crystal, symmetry, system, theory, remark, result, measured
Cu1 In1 O1 Te1, #25, 0.5 GPa, GGA-PBEsol, -, DOS within ~0.2 eV of E_F 0.307 states/eV per atom; average v_F 4.166 10⁵ m/s, -
Mn1 O1 Te1 Zn1, #156, ε_biax = +2% in the (0001) plane, r²SCAN, -, DOS within ~0.2 eV of E_F 0.036 states/eV per atom; DOS spin polarization near E_F 61.62 %; largest atomic spin magnetic moment 4.538 μ_B, -
CsCl-type ruthenium monoaluminide, -, ε_biax = +1.2% in the (001) plane, GGA-PBE, -, DOS within ~0.2 eV of E_F 0.821 states/eV per atom; average v_F 5.400 10⁵ m/s; energy relative to the unstrained structure 3.961 meV atom⁻¹; average in-plane stress (tensile positive) 3.780 GPa, -
Cu5 La1, #191, with the lattice vectors of LaPd5, GGA-PBE, doubtful, DOS within ~0.2 eV of E_F 0.636 states/eV per atom, -
ordered W0.5Mo0.5N, #164, -, rSCAN, -, DOS within ~0.2 eV of E_F 0.422 states/eV per atom; average v_F 7.609 10⁵ m/s, -
Fe1 P1 S4, -, "freestanding sheet, with the lattice vectors of NiPS4", GGA-PBE, -, DOS within ~0.2 eV of E_F 0.504 states/eV per atom; DOS spin polarization near E_F -99.00 %; largest atomic spin magnetic moment 0.877 μ_B, -
K, Im-3m, -, optB88-vdW, -, DOS within ~0.2 eV of E_F 0.670 states/eV per atom; average v_F 8.716 10⁵ m/s; G_VRH 2.57 GPa; E_Hill 6.86 GPa; elastic stiffness constant C11 8.88 GPa; elastic stiffness constant C12 5.79 GPa, "shear modulus = 1.3 GPa (bcc), Young's modulus = 3.6 GPa (bcc), C11 = 3.7 GPa (cubic, single crystal, 295 K), C12 = 3.15 GPa (single crystal)"
Be1 Pt1 S3, #63, 4 GPa, revPBE, doubtful, DOS within ~0.2 eV of E_F 0.099 states/eV per atom, -